Calculated properties

Compound & Symmetry & System & lab value & Functional & Remark & Result \\
\hline
W2AlN & P63/mmc & (10-10) surface, 4.9 Å film & - & DFT (PBEsol) & - & density of states within about 0.2 eV of the Fermi level 0.774 states/eV per atom \\
trigonal ZrPtS$_{2}$Se$_{2}$ & P3m1, #156 & As$_\text{S}$ defect (next to 3 Zr), sublattice concentration 1/8 & - & r²SCAN+D3(BJ) & - & substitution energy 2.5 eV \\
SiGe5 & I-4m2 & (100) surface, 8.0 Å film, hydrogen-capped & - & DFT-LDA & - & electron affinity 3.0 eV \\
monoclinic AuAlC$_{2}$N$_{4}$(010) surface & C2/m, #12 & d$_{slab}$ = 4.8 Å & - & DFT (PBE) & - & electron affinity 3.2 eV \\
monoclinic HfZrO$_{4}$ (hafnium zirconate) & Pc, #7 & (010) facet, d$_{slab}$ = 15.0 Å & - & DFT (PBE) & - & ionization potential 7.1 eV \\
tetragonal TiNbO$_{4}$(100) surface & P$\bar{4}$2$_{1}$m, #113 & d$_{slab}$ = 7.2 Å & - & r2SCAN meta-GGA & - & work function 4.5 eV \\
monoclinic ZnIn$_{2}$TeSe$_{3}$ & Cm, #8 & - & - & PBE+D3(BJ) & - & mean electron effective mass 0.09 electron masses \\
wurtzite AlSb & P63mc & (10-10) surface, 11.3 Å film & AlSb (zincblende, F-43m): electron affinity 3.65 eV & DFT-LDA & - & electron affinity 4.0 eV \\
alpha-magnesium dihydride & - & - & formation enthalpy -74.43 kJ/mol (298 K, extrapolated from high temperature, decomposition pressure) & DFT (PBE) & - & formation energy -0.2 eV per atom \\
trigonal CoPtNi & P3m1, #156 & - & - & DFT (PBEsol) & - & longitudinal speed of sound in a polycrystal 5.336 km/s; transverse speed of sound in a polycrystal 2.863 km/s; elastic Debye temperature 412.6 K \\
rhombohedral TiTaC$_{2}$ & R$\bar{3}$m, #166 & W$_\text{Ta}$ defect, sublattice concentration 1/8 & - & DFT (PBE) & - & density of states within about 0.4 eV of the Fermi level 0.299 states/eV per atom \\
orthorhombic Fe$_{2}$CoPt(001) surface & Cmcm, #63 & d$_{slab}$ = 8.1 Å & - & r2SCAN meta-GGA & doubtful: it includes the strain energy of another functional's geometry & surface energy 1.7 J/m² \\
Re3S4Cl & P-1 & - & - & DFT (PBE) & doubtful: it includes the strain energy of another functional's geometry & formation energy -0.7 eV per atom \\
6H-carborundum & - & N$_\text{C}$ defect (site 2 of 3), sublattice concentration 1/24 & - & DFT-LDA & doubtful & net spin moment of the cell 0.152 μB; largest spin moment on one atom 0.024 μB \\
hexagonal NbSiC$_{2}$ & P6$_{3}$mc, #186 & - & - & DFT (PBEsol) & - & density of states within about 0.2 eV of the Fermi level 0.406 states/eV per atom \\
trigonal Al$_{3}$SbAs$_{2}$ & P3m1, #156 & - & - & PET-MAD-S 1.6 (machine-learned potential) & - & volume 25 Å³ per atom \\
orthorhombic Nb$_{6}$AsP$_{5}$(010) surface & Imm2, #44 & d$_{slab}$ = 5.0 Å & - & DFT (PBEsol) & - & surface energy 3.1 J/m² \\
trigonal HfSTe & P3m1, #156 & ultrathin sheet, 1 ML & - & DFT (PBE) & - & density of states within about 0.2 eV of the Fermi level 0.156 states/eV per atom \\
MnP-type cobalt monoarsenide(001) surface & - & d$_{slab}$ = 8.8 Å & - & DFT (PBE) & - & surface energy 1.1 J/m² \\
WMo2ReS8 & Pmm2 & - & - & vdW-DF-C09 & - & density of states within about 0.4 eV of the Fermi level 0.235 states/eV per atom \\
monoclinic Al$_{2}$Ga$_{4}$Se$_{3}$S$_{3}$ & Cm, #8 & - & - & DFT-LDA & doubtful & mean electron effective mass 0.39 electron masses \\
hexagonal TiMoN$_{2}$ & P6$_{3}$/mmc, #194 & In$_\text{Mo}$ defect, sublattice concentration 1/8 & - & DFT (PBE) & - & density of states within about 0.4 eV of the Fermi level 0.536 states/eV per atom \\
WGeSi & C2/m & Sb substituting for Ge, 1 in 12 & - & r²SCAN+SOC & doubtful: it includes the strain energy of another functional's geometry & substitution energy 1.6 eV \\
Ba3Al2Si2 & - & (010) film, about 10 Å thick, with La for the outermost Ba & - & r2SCAN meta-GGA & - & work function 3.0 eV \\
cubic cadmium(II) telluride(110) surface & - & d$_{slab}$ = 9.3 Å & ionisation energy 5.78 eV ((110) face) & LAK & - & ionization potential 5.5 eV \\
tetragonal AgBiCrMoO$_{8}$ & I$\bar{4}$, #82 & - & - & rVV10+U & - & mean electron effective mass 1.96 electron masses \\
rhombohedral SrSi$_{2}$ (strontium disilicide) & R$\bar{3}$m, #166 & neutral V$_\text{Sr}$ defect, 36-site supercell & - & r2SCAN meta-GGA & - & density of states within about 0.4 eV of the Fermi level 0.156 states/eV per atom \\
MoW3S8 & R3m & sheet, 1 layer & Mo0.25W0.75S2 (R3m): band gap 2.27 eV (nanostructure, 1 layer, 295 K, scanning tunnelling spectroscopy) & r2SCAN meta-GGA & - & calculated band gap 1.9 eV \\
orthorhombic Fe$_{4}$Pt$_{5}$Ni$_{7}$ & Cmm2, #35 & - & - & r²SCAN+rVV10 & doubtful: it includes the strain energy of another functional's geometry & formation energy -0.2 eV per atom \\
WMoS3Se & P3m1 & Fe substituting for Mo, 1 in 4 & - & rVV10 & doubtful: it includes the strain energy of another functional's geometry & substitution energy 2.7 eV \\
ZrAgGe & I4/mmm & (001) surface, 7.2 Å film & - & DFT (PBE) & - & density of states within about 0.2 eV of the Fermi level 0.370 states/eV per atom \\
BaSi2 & P6/mmm & (11-20) surface, 4.1 Å film & - & r²SCAN+SOC & doubtful: it includes the strain energy of another functional's geometry & surface energy 0.5 J/m² \\